Calculated properties

With DFT-HSE06, we obtain for P substituting for O (site 2 of 4) in MgZrTa2O8 (space group P2) (1 in 16) (remark: doubtful: differences from other cells or methods may come from unequal k-meshes, smearings or other settings) a largest on-site spin moment of 0.424 μB.
With HSE12s, we obtain for rutile vanadium dioxide (space group P42/mnm, no. 136) a largest on-site spin moment of 0.890 μB.
With r²SCAN+rVV10, we obtain for gamma-nickel orthosilicate a largest on-site spin moment of 1.659 μB. In the lab, Ni2SiO4 (Pnma) shows an ordered moment of 2.08 μB (for Ni, 2 K, neutron powder diffraction).
With HLE16, we obtain for a (001)-oriented surface of ReTl2Cl2Br4 (space group C2/m, no. 12) (5.9 Å thick film) (remark: not the ground state) a largest on-site spin moment of 2.541 μB.
With r²SCAN+rVV10, we obtain for K2AuCoO4 (space group Pm) a largest on-site spin moment of 1.622 μB.
Calculations on Sb substituting for Ge in KGeH3 (space group P21/m) (1 in 6) with DFT-PBEsol (remark: doubtful) yield a largest on-site spin moment of 0.032 μB.
With HISS, we obtain for YCu2O4 (yttrium copper oxide) (space group I41/a, no. 88) a largest on-site spin moment of 0.723 μB.
With HSEsol, we obtain for a (110)-oriented surface of NiAlS2 (nickel aluminum sulfide) (space group I-42d, no. 122) (3.7 Å thick film) a largest on-site spin moment of 0.899 μB.
With r²SCAN+rVV10, we obtain for elpasolite CrNaK2F6 a largest on-site spin moment of 2.539 μB.
With optB88-vdW+U, we obtain for MnUBa2S2O4 (space group I4/mmm, no. 139) a largest on-site spin moment of 4.542 μB.
With AM05, we obtain for a neutral Ca interstitial in Ba2Ca2PBiO (space group I4mm, no. 107) (35-atom host supercell) a largest on-site spin moment of 0.000 μB.
With r²SCAN+rVV10, we obtain for double perovskite RuLa2NaO6 (remark: not the ground state) a largest on-site spin moment of 1.764 μB. In experiments on it, the ordered moment is 1.87 μB (monoclinic double perovskite, for Ru, 4 K, neutron powder diffraction).